Computed values

NbCo2Cu (space group Fm-3m, no. 225); SCAN; average volume per atom 12.1 Å^3/atom
Sn2S2SeTe (space group P3m1, no. 156), ε_[1-100] = -0.5%, uniaxial; rVV10; average volume per atom 26.6 Å^3/atom
rock-salt cesium fluoride, +1.5% (001) biaxial strain; vdW-DF2; average volume per atom 28.8 Å^3/atom; vs measured: unstrained CsF (Fm-3m): volume = 27.11 Å³/atom (diffraction)
CdHg6S7 (space group R3m, no. 160); PBEsol; average volume per atom 25.3 Å^3/atom
Zn4S3Te (space group R3m, no. 160), ε_[0001] = -1.5%, uniaxial; HSE06; average volume per atom 21.9 Å^3/atom
Cs2CdS2 (space group Ibam), -1.6% biaxial strain in the (010) plane; PBEsol; average volume per atom 33.1 Å^3/atom
IrCuZnGa (space group I-4m2); HSE06; average volume per atom 13.5 Å^3/atom
WRuAg2 (space group Amm2, no. 38); PBEsol; average volume per atom 15.5 Å^3/atom
Mg4ZnS5 (space group R3m, no. 160); HSE06; average volume per atom 22.1 Å^3/atom
MgLa2GeO6 (space group C2/m, no. 12); MACE-MPA-0 (machine-learned potential); average volume per atom 12.1 Å^3/atom
Hf2ZrTi3N6 (space group C2/m, no. 12), ε_[100] = -1.6%, uniaxial; r2SCAN; average volume per atom 10.6 Å^3/atom
Nb5Mo3 (space group P4/mmm); PET-OMat-S (machine-learned potential); average volume per atom 17.3 Å^3/atom